Calculations on the RhCo(100) surface in #12 (thickness t = 16.6 Å) with DFT-LDA yield a density of states within about 0.2 eV of the Fermi level of 1.515 states/eV per atom, a spin polarisation near the Fermi level of 2.20 % and a largest spin moment on one atom of 1.773 μB.
With DFT (PBEsol), we obtain for the V2CSi(11-20) surface in #166 (thickness t = 4.3 Å) a density of states within about 0.2 eV of the Fermi level of 0.588 states/eV per atom.
With DFT (PBEsol), we obtain for the FeB-type YPt(010) surface (thickness t = 4.5 Å) a density of states within about 0.2 eV of the Fermi level of 0.604 states/eV per atom.
With PBE+D3(BJ), we obtain for the fcc Cs(110) surface (thickness t = 10.7 Å) a density of states within about 0.2 eV of the Fermi level of 1.263 states/eV per atom.
Calculations on a slab model of the (101) surface of Th2Cu (≈9 Å thick, Cu → Zn substitution at the outermost Cu sites) with r2SCAN meta-GGA yield a density of states within about 0.2 eV of the Fermi level of 1.258 states/eV per atom.
Calculations on CoNiGeSi in #4 with DFT-LDA yield a density of states within about 0.2 eV of the Fermi level of 0.480 states/eV per atom.
Calculations on PbSnSe3 in R3m with rev-vdW-DF2 yield a density of states within about 0.2 eV of the Fermi level of 0.288 states/eV per atom.
Calculations on the W4Mo(0001) surface in #166 (thickness t = 18.2 Å) with DFT (PBE) yield a density of states within about 0.2 eV of the Fermi level of 0.475 states/eV per atom.
With DFT (PBEsol), we obtain for Ga2AlPSb2 in #156 a density of states within about 0.2 eV of the Fermi level of 0.046 states/eV per atom, a shear modulus (Hill average) of 32.32 GPa, a Young's modulus (Hill average) of 81.89 GPa, an elastic constant C11 of 103.0 GPa, an elastic constant C12 of 36.43 GPa and an elastic constant C13 of 31.49 GPa.
With DFT-LDA, we obtain for MnFeTe2 in #115 a density of states within about 0.2 eV of the Fermi level of 0.485 states/eV per atom, a mean Fermi velocity of 4.091 10⁵ m/s, a spin polarisation near the Fermi level of 40.13 % and a largest spin moment on one atom of 2.474 μB.
With DFT (PBE), we obtain for a slab model of the (110) surface of CoHf (roughly 9 angstroms thick) a density of states within about 0.2 eV of the Fermi level of 0.669 states/eV per atom.
Calculations on CaMn2Ge2 in #139 with r2SCAN meta-GGA yield a density of states within about 0.2 eV of the Fermi level of 0.490 states/eV per atom, a spin polarisation near the Fermi level of -17.92 % and a largest spin moment on one atom of 2.691 μB. Measurements on it find an ordered moment of 2.7 μB (for Mn, 2 K, neutron diffraction).
Calculations on the alpha-NiS(10-10) surface in #194 (thickness t = 11.9 Å) with WC yield a density of states within about 0.2 eV of the Fermi level of 0.724 states/eV per atom.
Calculations on a (001) film of BaPtSi (about 10 Å thick (on the ordered crystal's own axes)) with DFT (PBEsol) yield a density of states within about 0.2 eV of the Fermi level of 0.527 states/eV per atom.
With DFT (PBEsol), we obtain for a slab model of the (010) surface of Cu2Al3 (thickness ≈ 9 Å, indexed as {331} in the underlying cubic cell, Mg substituted for the outermost Al) a density of states within about 0.2 eV of the Fermi level of 0.415 states/eV per atom.
With DFT (PBE), we obtain for YCd2 in #191 a density of states within about 0.2 eV of the Fermi level of 0.727 states/eV per atom and a mean Fermi velocity of 5.298 10⁵ m/s.